Calculated properties

formula & space group & system & method & calculated band gap [eV] & observed \\
\hline
Cs2CuTlF6 & Fm-3m & on the lattice of Rb2CuTlF6 & r2SCAN meta-GGA & 0.00 & - \\
Sc$_{3}$BN$_{4}$ & Imm2 & - & DFT (PBEsol) & 1.81 & - \\
Mg$_{7}$S$_{2}$Te$_{5}$ & R3m & - & GW (G0W0 from PBE) & 2.87 & - \\
Pt$_{7}$Ni$_{5}$ & Pmm2 & - & HSE12 & 0.00 & - \\
Hf$_{3}$RuRh$_{2}$ & P4/mmm & - & HSEsol & 0.00 & - \\
La$_{4}$Ge$_{2}$SSe & Cmmm & at 2 GPa & DFT (PBEsol) & 0.00 & - \\
platinum tetrafluoride & I4$_{1}$md & -0.75% uniaxial strain along [110] & r2SCAN meta-GGA & 1.78 & - \\
Ta$_{3}$Y$_{2}$S$_{6}$ & R32 & on the lattice of Ta3In2S6 & OFR2 & 0.00 & - \\
Sn$_{2}$Pb$_{3}$Si$_{3}$ & Amm2 & +1.5% biaxial strain in the (001) plane & DFT-LDA & 0.00 & - \\
carbon dioxide & Pbcn & - & TASK & 9.67 & - \\
ZnY$_{2}$Pd$_{3}$ & P4/mmm & +2% biaxial strain in the (001) plane & WC & 0.00 & - \\
hexagonal cadmium telluride & - & +1.2% shear strain between [11-20] and [1-100] & HSE06 hybrid DFT & 1.52 & CdTe (P63mc): band gap 1.47 eV (film, UV-Vis absorption) \\
BaCu$_{2}$TiS$_{4}$ & I222 & at 1.5 GPa & HSE06 hybrid DFT & 1.58 & - \\
Hf$_{2}$CrSi$_{2}$ & C2/m & no spin & DFT-LDA & 0.00 & - \\
LaYSn$_{2}$Sb$_{2}$O$_{12}$ & P31m & +2.25% biaxial strain in the (0001) plane, other dimensions held & TM & 1.96 & - \\
bismuth oxytelluride & I4/mmm & - & HSE06 hybrid DFT & 0.31 & - \\